First-principles data

Compound; Space group; Case; measured; Method; Result
sudburyite (palladium antimonide); -; +1% biaxial strain in the (0001) plane; unstrained PdSb (P63/mmc): volume 20.10 Å³/atom (diffraction); PBEsol; volume 20 Å³/atom
zinc-blende CdTe; F-43m; -2.4% biaxial strain in the (001) plane; -; PET-OMAD-S (machine-learned potential); "strain-induced change in total energy 4.993 meV/atom; mean in-plane stress (negative in compression) -0.965 GPa"
cubic rubidium selenide; -; +0.75% biaxial strain in the (001) plane; -; PBEsol; calculated direct gap E_g,dir 2.144 eV
CaO (calcium oxide); -; +1.6% uniaxial strain along [111]; unstrained CaO (NaCl structure, Fm-3m): smallest direct gap 6.88 eV (2 K, at X); GW (G0W0 from PBE); calculated direct gap E_g,dir 6.359 eV